AuGaSeS (C2) by r2SCAN+D3(BJ) => calculated band gap 1.91 eV
AlGa3Te6 (P1) by PET-OMAD-S (machine-learned potential) => bulk modulus 27 GPa
ZnAlSbS (R3m) by hybrid DFT (HSE06) (remark: doubtful: it includes the strain energy of another functional's geometry) => formation energy -0.55 eV per atom
Zn4S2SeTe (Amm2) by SevenNet-0+D3(BJ) (machine-learned potential) => bulk modulus 64 GPa
HgMg3Se3Te (P3m1) by DFT (PBEsol) => formation energy -0.90 eV per atom
MgZnO2 (P-4m2), P = 20 GPa by DFT (PBEsol) => volume 9.7 Å³ per atom
Mo2Cr3Fe (R-3m), +1.5% uniaxial strain parallel to [11-20] by hybrid DFT (HSE06) => calculated band gap 0.00 eV
Mg5STe4 (Imm2) by DFT (PBEsol) => calculated smallest direct gap 1.984 eV
MgHfZn6 (P4/mmm) by PET-OMat-S (machine-learned potential) => shear modulus (Hill average) 42.36 GPa, Young's modulus (Hill average) 107.0 GPa, elastic constant C11 132.1 GPa, elastic constant C12 34.71 GPa, elastic constant C13 59.12 GPa, elastic constant C33 108.9 GPa
HfPb2GeO8 (Cmm2) by PET-OMat-S (machine-learned potential) => bulk modulus 156 GPa
PtCu2Al (P4/mmm) by DFT (r2SCAN) => density of states within about 0.2 eV of the Fermi level 0.374 states/eV per atom, mean Fermi velocity 6.976 10⁵ m/s, Drude plasma energy (mean over directions) 6.856 eV, Drude plasma energy (in the basal plane) 7.331 eV, Drude plasma energy (along c) 5.792 eV, resistivity times mean free path, ρλ (mean over directions) 8.601 10⁻¹⁶ Ω m²
Sr3MgAg2 (P4/mmm) by HISS => density of states within about 0.2 eV of the Fermi level 0.771 states/eV per atom
CaAg2Te2 (P-3m1) by DFT (PBEsol) (remark: without LO-TO splitting) => highest zone-center phonon 174 cm⁻¹
FeAl (Pm-3m) by SCAN => calculated band gap 0.00 eV; vs experiment: band gap = 0 eV (metallic, no gap)
Ga5AlN2P4 (P3m1) by MVS => calculated band gap 0.00 eV
KAsO3 (R-3) by PET-OMat-S (machine-learned potential) (remark: without LO-TO splitting) => highest zone-center phonon 695 cm⁻¹
Hf3C2N (P-3m1) by SevenNet-0 (machine-learned potential) (remark: without LO-TO splitting) => highest zone-center phonon 588 cm⁻¹
AlBAs2 (R3m) by DFT (r2SCAN) => lowest optical phonon at the zone centre (negative if imaginary) 96.64 cm⁻¹
GaSnO2 (R-3m) by SevenNet-0 (machine-learned potential) (remark: without LO-TO splitting) => highest zone-center phonon 519 cm⁻¹
CsLiSO4 (F-43m), constrained to the CsLiSeO4 lattice by AM05 => calculated smallest direct gap 5.020 eV
CdZn2S2Se (Imm2) by PET-OMat-S (machine-learned potential) => volume 23.2 Å³ per atom
Sc6CoNi3Zn2 (I4mm), +0.8% biaxial strain in the (001) plane by DFT (r2SCAN) => lattice constant a 4.540 Å, lattice constant c 19.26 Å, density 5.316 g/cm³, mean distance to the nearest neighbour 2.752 Å, shortest distance from Zn to its first shell of neighbours 2.858 Å, longest distance from Zn to its first shell of neighbours 3.295 Å
Ti2MoPd (Fm-3m) by DFT (PBEsol) => density of states within about 0.2 eV of the Fermi level 0.452 states/eV per atom, mean Fermi velocity 3.721 10⁵ m/s, Drude plasma energy (mean over directions) 3.737 eV, resistivity times mean free path, ρλ (mean over directions) 15.34 10⁻¹⁶ Ω m²
BaPbF4 (P4/mmm) by DFT (LDA) => electron effective mass 0.51 electron masses
TaTi2AlB8 (P6/mmm) by DFT (r2SCAN) => volume 8.7 Å³ per atom
TaRuIrRh (Pmmm) by PET-OMat-S (machine-learned potential) => bulk modulus 275 GPa
ferruccite (NaBF4) (Cmcm) by hybrid DFT (HSE06) => lattice constant a 6.882 Å, lattice constant b 6.246 Å, lattice constant c 6.865 Å, density 2.471 g/cm³, mean distance to the nearest neighbour 1.552 Å, shortest distance from F to its first shell of neighbours 1.395 Å; vs experiment: a = 6.842, b = 6.272, c = 6.795 Å (293 K, synchrotron powder XRD, on the paper's own axes), density = 2.47 g/cm³ (orthorhombic)
TaIrCoNi (I-4m2), on the lattice of TaIrPtNi by DFT (LDA) => density of states within about 0.2 eV of the Fermi level 1.279 states/eV per atom, mean Fermi velocity 2.402 10⁵ m/s, spin polarisation near the Fermi level -37.61 %, largest spin moment on one atom 0.638 μB
LiY2C3O9F (P-6m2) by DFT (r2SCAN) => density 3.827 g/cm³, mean distance to the nearest neighbour 1.506 Å, lattice constant a 4.892 Å, lattice constant c 8.035 Å, mean distance from Y to its 10 nearest neighbours 2.457 Å
MgW2Si2 (P4/mbm) by HISS+SOC => volume 14.2 Å³ per atom
Ti2NbGeSi5 (C2) by PET-MAD-S 1.6 (machine-learned potential) (remark: without LO-TO splitting) => highest zone-center phonon 374 cm⁻¹
NaSnAs (P3m1) by PET-OMat-S+D3(BJ) (machine-learned potential) => bulk modulus 31 GPa